Simulation summary

formula, space group, case, theory, remark, result, measured
ZnSnO2, P4mm, -, MACE-MPA-0+D3(BJ) (machine-learned potential), without LO-TO splitting, top optical phonon 532 cm⁻¹, -
Cs2Ca2Cl5Br, Cmmm, -, PET-OMAD-S (machine-learned potential), -, volume 31.5 Å³ per atom, -
Cd3STe2, I4/mmm, -, GGA-PBEsol, -, density 6.937 g/cm³; mean distance to the nearest neighbour 2.778 Å; lattice constant a 4.110 Å; lattice constant c 17.70 Å; mean distance from the Cd site to its 6 nearest neighbours 2.927 Å, -
niobium ditelluride, Pa-3, -, GGA-PBE, doubtful: it includes the strain energy of another functional's geometry, energy relative to the octahedral (1T) structure 342.5 meV/atom, -
TiWO5, Amm2, +2.4% biaxial strain in the (001) plane, PET-OMat-S (machine-learned potential), -, volume 13.9 Å³ per atom, -
14H-SiC, P3m1, +1.5% biaxial strain in the (10-10) plane, GGA-PBE, -, mean electron mass 0.46 electron masses, "unstrained SiC (alpha, wurtzite, P63mc): electron mass = 0.6 m_e (300 K)"
TaNiSi4, R-3m, -, GGA-PBE, -, volume 15.0 Å³ per atom, -
beta-tin silicon, I41/amd, -, PET-OMAD-S (machine-learned potential), -, volume 15.0 Å³ per atom, "Si (Fd-3m): volume = 20.02 Å³/atom (300 K, diffraction)"
Ti3MoN2, Imm2, +1.5% uniaxial strain along [001], r²SCAN, -, "density of states within about 0.2 eV of the Fermi level 0.675 states/eV per atom; energy relative to the unstrained cell 1.593 meV/atom; uniaxial stress, positive in tension 2.887 GPa", -
scandium niobate, Cmmm, +1.2% biaxial strain in the (010) plane, GGA-PBEsol, -, hole mass (harmonic mean over directions) 2.169 m_e, -
Nb2GeS, Imm2, -, revTPSS, doubtful, density of states within about 0.2 eV of the Fermi level 0.190 states/eV per atom, -
InBNSb, Cm, at 0.5 GPa, r2SCAN+rVV10, -, density of states within about 0.2 eV of the Fermi level 0.308 states/eV per atom; mean Fermi velocity 7.232 10⁵ m/s, -
ordered Si0.375Ge0.625, P-43m, -, GGA-PBE, without LO-TO splitting, top optical phonon 390 cm⁻¹, -
hexagonal InGaO3, P63/mmc, at 6 GPa, GGA-PBEsol, -, mean electron mass 0.20 electron masses, -
platinum, -, -, GGA-PBEsol, -, bulk modulus 290 GPa, "bulk modulus = 278.3 GPa (298 K, isothermal)"
ordered Sn0.5Ge0.5, P3m1, on the lattice of InSn, LDA, doubtful, density of states within about 0.2 eV of the Fermi level 0.577 states/eV per atom; mean Fermi velocity 8.214 10⁵ m/s, -